DFT results

* AgAlBe<sub>2</sub>O<sub>4</sub> (space group P-3m1, trigonal): HSE06 calculated direct band gap 3.95 eV
* Ge<sub>2</sub>Se<sub>6</sub>SnTi (space group R3, rhombohedral): HSE06 calculated direct band gap 1.22 eV
* Sr3LuBi3 (space group Pnma): HSE06 calculated direct band gap 1.56 eV
* K2Cd6Te7 (space group P42nm): r²SCAN+rVV10 calculated direct band gap 1.54 eV
* Mg<sub>2</sub>O<sub>5</sub>W (space group Cmcm, orthorhombic): HSEsol calculated direct band gap 4.38 eV, volumetric mass density 5.52 g/cm^3, formation energy ΔE<sub>cp</sub> relative to the most competing phases 68 meV per atom [experiment: Mg2O5W (monoclinic): density = 5.6 g/cm³]
* Ba<sub>4</sub>P<sub>4</sub>Sn (space group P-43n, cubic): HSE06 calculated direct band gap 1.70 eV
* Bi<sub>3</sub>Ca<sub>2</sub>O<sub>12</sub>PaSr<sub>2</sub> (space group P1, triclinic): HSE06 calculated direct band gap 1.58 eV, volumetric mass density 7.12 g/cm^3, formation energy ΔE<sub>cp</sub> relative to the most competing phases 48 meV per atom
* cubic zinc indium sulfide (space group Fd-3m, cubic): HSE06 calculated direct band gap 2.49 eV, volumetric mass density 4.66 g/cm^3, formation energy ΔE<sub>cp</sub> relative to the most competing phases 11 meV per atom [experiment: density = 4.74 g/cm³ (spinel, prepared at 40 kbar and 670 K, quenched); ZnIn2S4 (hexagonal, P63mc): band gap = 2.4 eV (powder, UV-vis diffuse reflectance)]
* potassium silanide (space group P2<sub>1</sub>/m, monoclinic): HSE06 calculated direct band gap 3.01 eV
* thulium borate (space group C2/c, monoclinic): HSE06 (remark: 4f levels left out) calculated direct band gap 7.58 eV
* Bi<sub>3</sub>Li<sub>3</sub>PbTe<sub>7</sub> (space group R3, rhombohedral): HSE06 calculated direct band gap 1.53 eV
* Ag<sub>4</sub>AsClSe<sub>4</sub> (space group P4/n, tetragonal): HSE06 calculated direct band gap 1.45 eV, bandgap calculated with spin–orbit coupling (SOC) 1.26 eV
* O<sub>6</sub>Ta<sub>2</sub>Yb (space group Pnma, orthorhombic): HSE06 calculated direct band gap 0.94 eV
* MgPtO3 (space group R-3): HSE06 calculated direct band gap 3.95 eV
* C<sub>2</sub>CrF<sub>6</sub>O<sub>4</sub> (space group R-3m, rhombohedral): HSE06 calculated direct band gap 2.14 eV
* HfS2 (space group P63/mmc): HSE06+D3 calculated direct band gap 1.62 eV, volumetric mass density 6.34 g/cm^3, formation energy ΔE<sub>cp</sub> relative to the most competing phases 238 meV per atom [experiment: HfS2 (hexagonal, P-3m1): density = 6.03 g/cm³ (theoretical density)]